Computed values

1. zinc blende SiGe (110) (F-43m), 5.9 Å film, hydrogen-capped: PBEsol ionisation energy 4.67 eV
2. ZnSnO3 (R32), Mg substituting for Zn, 1 in 8: r2SCAN unit-cell edge length a 5.270 Å, cell parameter along the c axis 14.23 Å, mean distance between the dopant and its 6 nearest neighbours 2.115 Å, relative change in mean atomic volume -0.160 %
3. Cu3Sn (P6_3/mmc), substitutional Bi on the Sn site (Bi_Sn), 1 in 6: r²SCAN+SOC mean density of states in a window of roughly ±0.4 eV centred on EF 0.255 states/eV per atom
4. 3R-WS2 (R3m): PET-OMat-S+D3(BJ) (machine-learned potential) atomic volume 17.6 Å^3/atom; vs experiment: volume = 17.74 Å³/atom (diffraction)
5. Ta3NbC2 (P2/m), substitutional B on the C site (B_C) (site 2 of 4), 25% B: r2SCAN mean density of states in a window of roughly ±0.4 eV centred on EF 0.406 states/eV per atom
6. TaCo3Al2 (Pmma): PBE formation energy per atom -0.44 eV/atom
7. LaSc4InN6 (C2/m): PBEsol atomic volume 12.6 Å^3/atom
8. Pd3Hg (P6_3/mmc): LDA highest zone-center phonon frequency of the computed cell 207.7 cm⁻¹
9. lithium orthothiophosphate (100) (I-42m), 5.5 Å film: r2SCAN (remark: doubtful: it includes the strain energy of another functional's geometry) surface formation energy 0.51 J/m^2
10. Sb2SeTe2 (R3m), neutral Sb-on-Te antisite (Sb_Te) (3-fold site), 35-atom cell: PBE+D3(BJ) computed ε(lowest unoccupied) − ε(highest occupied) 0.000 eV
11. AuSb2GaTe5 (P3m1): rVV10 mean density of states in a window of roughly ±0.4 eV centred on EF 0.438 states/eV per atom
12. In4Sb3As (P-43m): r2SCAN (remark: doubtful: it includes the strain energy of another functional's geometry) formation energy per atom -0.26 eV/atom
13. Ti4C3N (R-3m), neutral C vacancy (V_C) (site 2 of 2), 32-atom cell: PBE average outward movement of the atoms coordinating the defect site 0.078 Å, maximum host-atom displacement 0.079 Å
14. In2Al3As4Sb (R3m), (11-20) surface, 6.3 Å film: PBEsol electron affinity 4.84 eV
15. Fe2Co21B6 (Fm-3m), neutral B vacancy (V_B), 29-atom cell: r2SCAN mean density of states in a window of roughly ±0.4 eV centred on EF 0.918 states/eV per atom, spin polarization near the Fermi level -64.70 %, net μ_spin per cell 38.49 μ_B, largest on-site spin moment 3.119 μ_B
16. PbCdSSe (P63mc): PBE atomic volume 29.7 Å^3/atom